Ge4 Nb1 Ta2 V1 Zr4 (space group C2/m) | MS-PBEl (remark: doubtful: it includes the strain energy of another functional's geometry) | energy of mixing from Zr2TaNbGe2 and Zr2TaVGe2 in the Immm structure: 6.673 meV/atom
La1 O6 Sb1 Zr1(11-20) (space group P312), 8.1 Å thick film | HSE12s | ionization energy: 7.96 eV
CaGaAlS4 (space group Cmcm), neutral S vacancy (4-fold site), 56-atom cell | HSE06 | calculated widest gap near the Fermi level: 2.490 eV | calculated gap between filled and empty levels: 2.490 eV
O1 Zr2 (space group P-31m) | LDA (remark: doubtful: the average over energy may be far from the value at the Fermi level itself, and can even change the other way) | density of states within about 0.4 eV of the Fermi level: 0.545 states/eV per atom
La4YSe5 (space group I4/m), (001) surface, 11.9 Å film | PBEsol (remark: doubtful) | density of states within about 0.2 eV of the Fermi level: 0.607 states/eV per atom
Ag1 Cu2 Zn3 (space group P4/mmm) | SevenNet-l3i5 (machine-learned potential) (remark: doubtful: it relaxed to a cell whose proportions differ from the given one's by over 8%) | volume: 14.1 Å³ per atom
BaPt4B4 (space group I4/m) | mBEEF (remark: doubtful: it includes the strain energy of another functional's geometry) | formation energy: -0.42 eV per atom
magnesium methanide (space group P-3m1) | HSE06 | volume: 14.8 Å³ per atom
Cu2 La1 O4 Y1(11-20) (space group P-3m1), 9.2 Å thick film | vdW-DF3-opt2 | ionization energy: 3.86 eV
F6 Li1 Pd1 Rb1(11-20) (space group P312), 10.5 Å thick film | HSE06 | ionization energy: 7.92 eV
Cs3PtO4 (space group I4/mmm), Se substituting for O, 1 in 16 | SevenNet-l3i5 (machine-learned potential) | substitution energy: 0.99 eV
Ba1 Sb2 Zn2 (space group Pnma) | EV93 (remark: doubtful: the gap is so narrow that the bands may be crossed or inverted) | calculated band gap: 0.07 eV
alpha-dilithium oxide, Si_O, 1 in every 16 substituted | PBEsol | substitution energy: 10.43 eV
MgTi2C (space group R3m), P substituting for C, 1 in 7 | HSE06 | density of states within about 0.4 eV of the Fermi level: 0.443 states/eV per atom
Au1 Ru2 Y3 (space group P4/mmm), Li_Au, 1 in every 4 substituted | HSE06 | density of states within about 0.4 eV of the Fermi level: 0.425 states/eV per atom
L21 Co₂FeSi, Al_Co, 1 in every 16 substituted | HSE06 | density of states within about 0.4 eV of the Fermi level: 0.111 states/eV per atom | spin polarisation near the Fermi level: 88.89 % | net spin moment of the cell: 48 μB | largest spin moment on one atom: 3.348 μB
bismuth selenide iodide (space group P2₁/m), S_I, 1 in every 8 substituted | r2SCAN+D3(BJ) | lattice constant a: 6.762 Å | lattice constant b: 4.177 Å | lattice constant c: 7.414 Å | mean distance from the doped site to its 3 nearest neighbours: 2.760 Å | change in volume per atom: -3.315 %
C6 Cr1 Mo2 Nb3 (space group C2/m) | PBEsol | magnetic moment: 0.07 μB per atom
BiTaO4 (space group P-1), As substituting for Bi (site 1 of 2), 1 in 4 | HSE06 | lattice constant a: 5.524 Å | lattice constant b: 7.695 Å | lattice constant c: 7.890 Å | mean distance from the doped site to its 7 nearest neighbours: 2.475 Å | change in volume per atom: 0.004 %
Cu2 Ge1 Se2 Te1 (space group Imm2) | PET-MAD-S 1.6 (machine-learned potential) | formation energy: -0.24 eV per atom
Cd3 Hg3 S4 Se2 (space group P3m1), V_Se× (next to 4 Hg), 36-site supercell | HLE17 | calculated gap between filled and empty levels: 1.250 eV
C1 Ca1 Ge2 Mo2 (space group P4/mmm) | r²SCAN | density of states within about 0.4 eV of the Fermi level: 0.445 states/eV per atom
Au2 Eu1 Ge2 Sr1 Zn4 (space group Amm2) | r²SCAN | bulk modulus: 76 GPa
Co4 Ge2 Si2 Zr3 (space group Immm), V_Zr× (12-fold site), 33-atom cell, chemical potentials of the pure elements | PBEsol | formation energy: 4.50 eV
Ca2 Mn1 Rh3 (space group R-3m) | PBEsol | lattice constant a: 5.431 Å | lattice constant c: 12.09 Å
CaCl2 (space group P42/mnm) | PET-OMAD-S (machine-learned potential) | volume: 27.7 Å³ per atom; vs lab value: CaCl2 (Pnnm): volume 28.09 Å³/atom (diffraction)
Pt3 S3 Se2 Te1 (space group Cm) | BEEF-vdW | formation energy: -0.34 eV per atom
WCo5 (space group P-62m), (10-10) surface, 15.1 Å film | GAM | magnetic moment: 1.03 μB per atom
F6 Ga1 Ni1(10-10) (space group R-3), 4.2 Å thick film | PBEsol | surface energy: 0.32 J/m²
Pd2Ni (space group I4/mmm), (001) surface, 10.9 Å film | HSE06 (remark: doubtful: it includes the strain energy of another functional's geometry) | surface energy: 1.17 J/m²
Ag3 Al2 Ga1 S6 (space group P31m) | vdW-DF3-opt2 | elastic Debye temperature: 313.3 K
Be1 Cu2 Sn1 Te4 (space group I-4), Zn_Cu (site 1 of 2), 1 in every 8 substituted | HSE06 (remark: doubtful) | calculated widest gap near the Fermi level: 0.708 eV